Computed values

BiHg3SeS3Br (space group P63mc)
functional: r2SCAN+rVV10
bulk modulus: 32 GPa

CmPS₃ (space group I-42m)
functional: r2SCAN+rVV10
volume: 23.1 Å³/atom

NiMnS₂ (space group Pmma)
functional: r2SCAN+rVV10
computed least direct gap: 0.76 eV

Mo₃Cr(101) slab (space group P4/nmm)
functional: r²SCAN
surface energy: 3.10 J/m2

Zr₄MnRuO (space group F-43m)
functional: r²SCAN
net magnetic moment: 0.00 μB/atom

SrCoSc₂S₆ (space group C2/m)
functional: r²SCAN
density: 3.32 g/cm³
energy above competing phases: 189 meV/atom
cohesive energy: 4.80 eV/atom

TaVGe₂ (space group P2₁/m)
functional: r²SCAN
largest atomic moment: 1.56 μB
magnetisation: 0.00 T
size of the spin polarisation at Fermi level: 0.00 %
lead of parallel spins over the best other order: -15 meV per magnetic atom

Mg₇NiMn₆O₁₄ (space group R-3)
functional: HSE06
largest atomic moment: 4.24 μB
magnetisation: 0.00 T
lead of parallel spins over the best other order: -40 meV per magnetic atom

PdAsS (space group P2₁3)
functional: r²SCAN
net magnetic moment: 0.00 μB/atom

rutile-type ruthenium oxide
functional: r2SCAN+rVV10
volume: 10.4 Å³/atom
measured: volume 10.45 Å³/atom (diffraction)

Ba2CaRuSb3 (space group P1), compare: mixture
functional: PBEsol
band gap in PBEsol: 0.00 eV

Ti₂Co₃RhSn₂(211) slab (space group Pn-3m)
functional: r²SCAN
surface energy: 2.07 J/m2